Calculated properties

compound  space group  theory  remark  result  experimental value
MnIrSn  F-43m  LAK  in its own antiferromagnetic order  net magnetic moment 0.00 μB/atom  -
rocksalt uranium nitride  -  GGA-PBEsol  -  spin moment of U 0.89 μB  ordered moment = 0.75 μB (rocksalt, for U, neutron diffraction)
c-boron nitride  -  r²SCAN  -  electronic permittivity 4.47  electronic permittivity = 4.5
rocksalt chromium nitride  -  vdW-DF3-opt2  -  formation energy -0.66 eV/atom  formation enthalpy = -29.8 kcal/mol, or -0.646 eV/atom (298 K)
bixbyite indium(III) oxide  -  r2SCAN+rVV10  -  isotropic shear modulus 64.3 GPa; isotropic Young's modulus 172 GPa; isotropic Poisson's ratio 0.335; elastic constant C11 257 GPa; elastic constant C12 132 GPa; elastic constant C13 132 GPa  In2O3 (phase not stated): Young's modulus = 160.03 GPa (film, 298 K, crystallised by plasma bombardment at -800 V bias, on glass, 30 nm indentation depth, nanoindentation)
BeAl6O10  P21/c  rVV10  -  volume 9.0 Å³/atom  -
A15 Nb3Pb  No. 223  OFR2  -  volume 18.9 Å³/atom  volume = 18.30 Å³/atom (diffraction)
LaB6  Pm-3m  GGA-PBE  -  lattice constant a 4.153 Å  a = 4.15 Å (D2_1 (CaB6 type))